Computed values

Compound, Symmetry, Case, Functional, Remark, Result, experiment
trigonal TiBaAs2O8, "P-3, trigonal", "neutral vacancy on the As sublattice, 36-atom supercell, elemental reference states", OFR2, doubtful: it includes the strain energy of another functional's geometry, formation energy 6.7 eV, -
monoclinic ZrTe3, "P2_1/m, monoclinic", "Br incorporated on the Te sublattice (site 3 of 3), 1 out of 24", rVV10, doubtful, density of states within about 0.4 eV of the Fermi level 0.309 states/eV per atom, -
tetragonal BiPd6Ta, "P4/mmm, tetragonal", "Cd incorporated on the Pd sublattice (next to 8 Pd and 4 Ta), 1 out of 24", DFT (r2SCAN), -, density of states within about 0.4 eV of the Fermi level 0.590 states/eV per atom, -
monoclinic Ti2La2SiO9, "C2/m, monoclinic", "Sn incorporated on the Ti sublattice (site 1 of 2), 1 out of 4", hybrid DFT (HSE06), -, calculated widest gap near the Fermi level 4.840 eV; calculated gap between filled and empty levels 4.840 eV, -
cubic VTl3Se4, "I-43m, cubic", -, DFT (r2SCAN), -, lattice constant a 7.824 Å, -
molybdenite (MoS2), "P6_3/mmc, hexagonal", "Cu incorporated on the Mo sublattice, x_Cu = 12.5%", r2SCAN-L, -, calculated widest gap near the Fermi level 0.313 eV; calculated gap between filled and empty levels 0.000 eV, -
CaMgAuIn, -, "(110) film, about 12 Å thick (on the ordered crystal's own axes), with Al for the outermost In", hybrid DFT (HSE06), -, calculated band gap 0.0 eV, -
trigonal Pt2VS6, "P-3m1, trigonal", "Sb incorporated on the vanadium sublattice, 1 out of 4", hybrid DFT (HSE06), -, net spin moment of the cell 3.779 μB; largest spin moment on one atom 1.412 μB, -
scheelite-type VYO4, -, "neutral interstitial O, 24-atom supercell, elemental reference states", DFT (r2SCAN), -, formation energy 1.9 eV, -
triclinic NbZr3Hf, "P-1, triclinic", -, optB88-vdW, -, density of states within about 0.2 eV of the Fermi level 1.279 states/eV per atom, -
hexagonal Cu2Rh3Y, "P6/mmm, hexagonal", "neutral O interstitial defect, 36-atom host supercell", hybrid DFT (HSE06), -, density of states within about 0.4 eV of the Fermi level 0.650 states/eV per atom, -
Ga3Al2PAs4, Cm, -, PET-MAD-S 1.6 (machine-learned potential), -, shear modulus (Hill average) 41.70 GPa; Young's modulus (Hill average) 103.8 GPa; Poisson's ratio (Hill average) 0.245; Vickers hardness (empirical estimate) 6.297 GPa; longitudinal speed of sound in a polycrystal 5.288 km/s; transverse speed of sound in a polycrystal 3.073 km/s, -
InAlPSb, P3m1, "(11-20) surface, 10.6 Å film", hybrid DFT (HSE06), -, calculated band gap 1.4 eV, -
Rb4KI5, Immm, "neutral I vacancy (site 3 of 3), 30-atom cell", WC, -, calculated widest gap near the Fermi level 3.380 eV; calculated gap between filled and empty levels 0.000 eV, -
hexagonal AgScGe, "P-6m2, hexagonal", "(11-20) slab, thickness t = 8.6 Å", DFT (r2SCAN), -, mean distance to the nearest neighbour 2.674 Å; distance between the film's outermost nuclei 6.986 Å; shortest distance between two atoms 2.539 Å, -
orthorhombic Hf2B3, "Cmcm, orthorhombic", "Ga incorporated on the B sublattice (site 3 of 3), 1 out of 30", PET-OMat-S (machine-learned potential), -, substitution energy 2.0 eV, -
HfTa2Pt2S10, P-1, "neutral Hf interstitial, 30-atom cell", vdW-DF2, -, density of states within about 0.4 eV of the Fermi level 0.294 states/eV per atom, -
tetragonal AlCuNb, "I4mm, tetragonal", -, DFT (r2SCAN), -, formation energy -0.3 eV per atom, -
YbPdBi, F-43m, "neutral Yb interstitial, 24-atom cell", DFT (PBEsol), doubtful, density of states within about 0.4 eV of the Fermi level 5.658 states/eV per atom, -
monoclinic Al2CaO4, "P2_1/m, monoclinic", "Zn incorporated on the Ca sublattice, 1 out of 4", DFT (PBEsol), -, substitution energy 4.5 eV, -
cubic AlAu2Zr, "Fm-3m, cubic", -, r2SCAN+SOC, -, formation energy -0.6 eV per atom, -
orthorhombic Zn2SSe, "Pmc2_1, orthorhombic", -, r2SCAN+D4, -, calculated widest gap near the Fermi level 2.130 eV; calculated gap between filled and empty levels 2.130 eV, -
tetragonal Cu2Pd3, "P4/mmm, tetragonal", "(001) slab, thickness t = 9.0 Å", optB88-vdW, doubtful, density of states within about 0.2 eV of the Fermi level 1.050 states/eV per atom, -
orthorhombic Ti2Mg2SrO7, "Imm2, orthorhombic", "neutral vacancy on the Ti sublattice, 24-atom host supercell", hybrid DFT (HSE06), -, calculated widest gap near the Fermi level 1.251 eV; calculated gap between filled and empty levels 0.000 eV; net spin moment of the cell 4 μB; largest spin moment on one atom 0.787 μB, -
rhombohedral Al12NiCu3Nb8, "R-3m, rhombohedral", -, DFT (r2SCAN), -, density 6.077 g/cm³; mean distance to the nearest neighbour 2.600 Å; lattice constant a 10.24 Å; lattice constant c 11.89 Å; mean distance from Cu to its 6 nearest neighbours 2.483 Å; mean distance from Ni to its 6 nearest neighbours 2.437 Å, -
rhombohedral NiPdF6, "R-3, rhombohedral", "(11-20) slab, thickness t = 7.4 Å", HISS, -, electron affinity 7.2 eV, -
hexagonal AlV2N, "P6_3/mmc, hexagonal", -, DFT (r2SCAN), -, lattice constant a 2.844 Å; lattice constant c 13.13 Å; density 5.156 g/cm³; mean distance to the nearest neighbour 2.171 Å; shortest distance between two atoms 1.992 Å, -
monoclinic Pd2Pt3Fe4, "C2/m, monoclinic", "(001) slab, thickness t = 7.7 Å", BEEF-vdW, doubtful: it includes the strain energy of another functional's geometry, surface energy 2.0 J/m², -
trigonal AgBa2, "P-3m1, trigonal", -, DFT (PBEsol), -, density of states within about 0.4 eV of the Fermi level 1.016 states/eV per atom, -
IrCoCuAl, -, "(110) film, about 8 Å thick, with Ni for the outermost Al", HSE03, doubtful, work function 4.5 eV, -
hexagonal MnCsBr3, "P6_3/mmc, hexagonal", -, DFT (PBEsol), not the ground state, volume 32 Å³ per atom, volume = 32.76 Å³/atom (diffraction)
γ-Ni2SiO4, -, "B incorporated on the Ni sublattice, 1 out of 8", r2SCAN+rVV10, doubtful: it includes the strain energy of another functional's geometry, substitution energy 1.3 eV, -